First-principles data

phosphorus trioxide in No. 11 | r2SCAN+rVV10 | calculated density: 2.46 g/cm³ | energy relative to competing phases: 191 meV/atom | crystal binding energy relative to isolated atoms: 4.75 eV per atom [measured: density = 2.135 g/cm³ (monoclinic), cohesive energy = 4393.7 kJ/mol (enthalpy of atomisation at 298 K)]
CoCd3Zn4Sn8Sb16 in I-4 | r2SCAN+rVV10 | calculated density: 5.76 g/cm³ | energy relative to competing phases: 46 meV/atom | crystal binding energy relative to isolated atoms: 2.79 eV per atom
Li<sub>7</sub>O<sub>2</sub>Cl<sub>3</sub> in No. 139 | DFT-r2SCAN | shear modulus μ: 34 GPa | Young's modulus: 82 GPa
melilite-type Sr<sub>2</sub>ZnGe<sub>2</sub>O<sub>7</sub> | r2SCAN, quasi-harmonic to first order | α<sub>V</sub>/3 at room temperature (r2SCAN): 10.4 ×10⁻⁶ K⁻¹ | mean linear CTE (300–1000 K, r2SCAN): 11.6 ×10⁻⁶ K⁻¹ | mode-averaged Grüneisen parameter at room temperature calculated with the r²SCAN functional: 1.22 | r2SCAN thermal pressure coefficient at room temperature: 2.63 MPa/K
ZrTiAl in P63/mmc, interstitial O | DFT-r2SCAN | difference in total cell magnetic moment (with minus without one interstitial O atom): 1.08 μB
LiRh<sub>2</sub>Bi(110) in No. 225 | DFT-r2SCAN | surface energy per unit area: 0.97 J m-2
PdAu in R-3m | DFT-r2SCAN | average volume per atom: 16.2 Å^3/atom
MgZn2O3 in Imm2 | r2SCANh | calculated direct gap E<sub>g</sub>^dir: 2.89 eV | calculated density: 4.79 g/cm³ | energy relative to competing phases: 51 meV/atom [measured: MgZn2O3 (alloy, P63mc): band gap = 3.99 eV (film, optical transmission)]
Rh<sub>3</sub>Si<sub>7</sub> in No. 229 | DFT-r2SCAN (remark: +1.18 eV on another face) | r2SCAN adsorption energy of H relative to that of CO: 0.66 eV
Sr<sub>5</sub>Ge<sub>3</sub> in No. 140 | r2SCAN+rVV10 | shear modulus μ: 24 GPa | Young's modulus: 57 GPa
Sb4Te3Se3 in R3m | r2SCAN+rVV10 | calculated density: 6.12 g/cm³ | energy relative to competing phases: 5 meV/atom | crystal binding energy relative to isolated atoms: 2.89 eV per atom
langasite-type Sr<sub>3</sub>Fe<sub>3</sub>TaSi<sub>2</sub>O<sub>14</sub> | DFT-HSE06 | calculated direct gap E<sub>g</sub>^dir: 4.36 eV | calculated density: 4.78 g/cm³ | energy relative to competing phases: -1 meV/atom
Ba7Ca(O2)8 in Cm, (11-1) surface | DFT-PBEsol | surface energy per unit area: 0.44 J m-2
antiperovskite Sr<sub>3</sub>GeO(100) in No. 62 | r2SCAN+rVV10 | surface energy per unit area: 0.75 J m-2
CaNi<sub>2</sub>Zn<sub>3</sub> in No. 191 | DFT-r2SCAN | shear modulus μ: 40 GPa | Young's modulus: 105 GPa
Mg<sub>2</sub>RuGa(0001) in No. 194, slab: large | DFT-r2SCAN | r²SCAN adsorption energy of Cl: -2.075 eV
chalcopyrite BeSiAs<sub>2</sub> in No. 122 | G0W0@r2SCAN | calculated G₀W₀ gap: 1.92 eV
YSc<sub>3</sub>O<sub>6</sub> in No. 206, ion: Cu, by: interstitial, directions: 1 | r2SCAN (on a learned potential's structures, which DFT didn't relax again where its forces were small, with any size correction from that potential's own relaxations) | diffusion barrier of interstitial copper along the most favourable path: 0.755 eV
InGa3O6 in P-1, start: r²SCAN | G0W0@r2SCAN | G0W0-corrected r2SCAN minimum direct band gap: 4.41 eV | E<sub>g</sub>,dir − E<sub>g</sub> (G0W0 on r2SCAN): 0.03 eV [measured: In0.5Ga1.5O3 (alloy, monoclinic beta-Ga2O3 type (dominant), C2/m): band gap = 4.55 eV (film)]
Ca<sub>2</sub>ZrO<sub>4</sub>(111) in No. 55 | r2SCAN+rVV10 | χ (semilocal DFT): 1.02 eV | IE (semilocal DFT): 5.36 eV
M-fergusonite praseodymium niobate | DFT-HSE06 (remark: 4f levels left out) | calculated bandgap: 5.35 eV
NiPt3Si4 in P21/m, interstitial S | DFT-r2SCAN (remark: with the framework broken) | binding energy of a single interstitial S atom: -2.67 eV
Mg<sub>2</sub>PtAl in No. 194 | DFT-r2SCAN | average volume per atom: 17.7 Å^3/atom
CdGeN2 in Pna21 | r2SCAN (on a learned potential's structures, which DFT didn't relax again where its forces were small, with any size correction from that potential's own relaxations) | diffusion barrier of interstitial copper along the most favourable path: 0.76 eV